Crystal & Space group & System & Functional & Remark & Average volume per atom [Å³ per atom] & lab value \\
\hline
CuPdScY & No. 216 & - & HISS & - & 19.6 & - \\
Ag$_{2}$LiPd$_{3}$Sc$_{6}$ & No. 71 & - & r2SCAN & - & 18.7 & - \\
Br$_{5}$ClCs$_{2}$Pb & No. 107 & - & PBEsol & - & 35.1 & - \\
La$_{3}$Mg$_{2}$Zn & No. 65 & - & r2SCAN & - & 29.6 & - \\
tetragonal lithium aluminum diselenide & P-4m2, No. 115 & - & vdW-DF-C09 & - & 22.9 & - \\
Al$_{4}$Co$_{2}$Fe & No. 139 & - & r2SCAN & doubtful & 13.1 & - \\
GaN$_{2}$Y & No. 156 & - & PBEsol & - & 14.6 & - \\
Ba$_{2}$GaSi$_{3}$ & No. 25 & - & HISS+SOC & - & 25.4 & - \\
Ge$_{2}$MoTi & No. 44 & - & r²SCAN+D3(BJ)-ATM & - & 15.2 & - \\
Co$_{2}$IrNb & No. 123 & biaxially strained by +0.8% in the (110) plane & r²SCAN+rVV10 & - & 13.0 & - \\
Mg$_{3}$O$_{4}$Zn & No. 44 & at a pressure of 4 GPa & PET-OMat-S (machine-learned potential) & - & 11.2 & - \\
BaMgSe$_{4}$Zr & No. 125 & biaxially strained by +0.8% in the (001) plane & r2SCAN & - & 33.0 & - \\
Ba$_{4}$HfO$_{8}$Sn & No. 65 & - & PET-MAD-S 1.6 (machine-learned potential) & - & 16.5 & - \\
zinc-blende TeZn & - & - & HSE06 & - & 29.0 & volume = 28.22 Å³/atom (diffraction) \\
BiNa$_{2}$O$_{4}$Y & No. 10 & at a pressure of 7.5 GPa & r2SCAN & - & 13.3 & - \\
NbW$_{3}$ & No. 223 & - & PBEsol & - & 16.4 & - \\
Bi$_{3}$GaSe$_{6}$ & No. 160 & - & HSE06+D3(BJ) & - & 25.5 & - \\
Se & R-3 & - & PET-OMAD-S+D3(BJ) (machine-learned potential) & doubtful: it relaxed to a cell whose proportions differ from the given one's by over 8% & 22.5 & volume = 27.51 Å³/atom (diffraction) \\
Rb2RuClBr5 & I4mm & - & vdW-DF2 & - & 31.8 & - \\
MnSnZn & No. 129 & - & HSE06 & not the ground state & 19.6 & - \\
TiCu3Ga4 & P4/mmm & - & MS-PBEl & - & 13.9 & - \\
MgTa2O6 & P42/mnm & +1.6% uniaxial strain along [110] & PBEsol & - & 11.5 & unstrained MgTa2O6 (P42/mnm): volume = 11.38 Å³/atom (diffraction) \\
V2GaC & P63/mmc & +3% biaxial strain in the (0001) plane & optB86b-vdW & - & 12.2 & - \\
BaCaNi & No. 11 & - & r2SCAN & - & 35.5 & - \\